Calculated properties

In experiments on HgCl2 (Pnma), the volume is 27.37 Å³/atom (diffraction). We ran LDA on HgCl2 [R-3m] and found that its atomic volume is 24.0 Å3/atom.

We ran PBEsol on Hg4Zn2Se3Te3 [Pm] ((100) in-plane biaxial strain of +1%) and found that its atomic volume is 29.6 Å3/atom.

We ran EAM (force field) on Fe9PtPdNi [Amm2] ((100) in-plane biaxial strain of -4.5%) and found that its atomic volume is 11.7 Å3/atom.

In the lab, unstrained CsPbCl3 (Pm-3m) shows a volume of 35.22 Å³/atom (diffraction). When α-CsPbCl3 ((111) in-plane biaxial strain of -0.8%) is calculated with PBE, the atomic volume is 36.6 Å3/atom.

When VTiSi2 [Pmmm] is calculated with PBE, the atomic volume is 13.8 Å3/atom.

When HfP [P6_3/mmc] is calculated with PET-MAD-S 1.6 (machine-learned potential), the atomic volume is 18.1 Å3/atom.

We ran PET-OMAD-S (machine-learned potential) on InGa5N6 [Cm] (+2% uniaxial strain along [001]) and found that its atomic volume is 12.2 Å3/atom.

We ran WC on LiAlS2 [P3m1] ((0001) in-plane biaxial strain of -3%) and found that its atomic volume is 18.9 Å3/atom.

Measurements on GdBi2O4I (P4/mmm) at ambient pressure find a volume of 18.45 Å³/atom (diffraction). We ran PET-OMat-S (machine-learned potential) on GdBi2O4I [P4/mmm] (at p = 6 GPa) and found that its atomic volume is 17.7 Å3/atom.

When AlSi2O6 [C222] is calculated with PBEsol, the atomic volume is 15.1 Å3/atom.

When Hf3Ru2CoAs3 [Amm2] ((001) in-plane biaxial strain of +0.75%) is calculated with MACE-MPA-0 (machine-learned potential), the atomic volume is 16.0 Å3/atom.

We ran PET-MAD-S 1.6 (machine-learned potential) on PbSiGe2 [P-4m2] (under uniaxial strain of +0.5% in the [110] direction) and found that its atomic volume is 26.3 Å3/atom.

When Mg2HfSnO6 [Fm-3m] (at p = 4.5 GPa) is calculated with SevenNet-l3i5 (machine-learned potential), the atomic volume is 12.9 Å3/atom.

We ran RPBE on ZnCo2Ge [Fm-3m] and found that its atomic volume is 12.2 Å3/atom.

When SrAl2TiO6 [P4/mmm] is calculated with r²SCAN, the atomic volume is 9.8 Å3/atom.

We ran PBEsol on SrY2CoO5 [Immm] (ferromagnetic (110) planes stacked antiferromagnetically) and found that its atomic volume is 13.0 Å3/atom.

We ran r²SCAN on B2NSb [P3m1] (+2% biaxial strain in the (0001) plane) and found that its atomic volume is 12.5 Å3/atom.

Experiment gives unstrained HgSe (F-43m) a volume of 28.07 Å³/atom (diffraction). We ran PBEsol on zinc-blende HgSe [F-43m] ((111) in-plane biaxial strain of -2.4%) and found that its atomic volume is 28.3 Å3/atom.

When SbB5N6 [Cm] is calculated with rev-vdW-DF2, the atomic volume is 11.4 Å3/atom.

We ran PBEsol on KCuVN2 [P-4m2] (+2% uniaxial strain along [110]) and found that its atomic volume is 15.2 Å3/atom.

When ordered Sn0.25Si0.25Ge0.5 [R3m] (under uniaxial strain of +1.6% in the [0001] direction) is calculated with PET-MAD-S 1.6 (machine-learned potential), the atomic volume is 25.2 Å3/atom.

When Co3Ag [P-6m2] is calculated with PET-OMat-S (machine-learned potential), the atomic volume is 12.7 Å3/atom.

When K8GaNbO8 [C2/m] is calculated with PBE, the atomic volume is 21.1 Å3/atom.

We ran SevenNet-0 (machine-learned potential) on Ni2Al [P-3m1] (under uniaxial strain of +4.5% in the [11-20] direction) and found that its atomic volume is 11.7 Å3/atom.